DFT results

According to r²SCAN+rVV10, the (102) surface of Cs2NdCl5 (Pnma) has a surface energy of 0.20 J/m². At the DFT-r2SCAN level, Ru2HfSi2 (I4/mmm, #139) shows a volume of 15.3 Å³ per atom. According to RPBE, Ti4N5 (I4/m, #87) (slab: large) has an adsorption energy of H by RPBE of -0.67 eV. According to DFT-r2SCAN, the (110) face of AlMn2O6 (Pbcn, #60) has a surface energy of 0.81 J/m². According to DFT-HSE06, rutile-type ZrO2 (P42/mnm, #136) has a calculated band gap of 5.25 eV. Measurements on ZrO2 (phase not stated) find a band gap of 5.8 eV (gate oxide). According to r²SCAN+rVV10, YAgTe2 (P3m1) has a shear modulus of 13 GPa and a Young's modulus of 35 GPa. According to DFT-r2SCAN, the (210) face of BePt4 (I4/m, #87) has a surface energy of 1.62 J/m². According to DFT-HSE06, BeGeN2 (P21, #4) has a calculated band gap of 5.04 eV. Experimentally, BeGeN2 (Pmc21) has a band gap of 4.9 eV (powder, diffuse reflectance).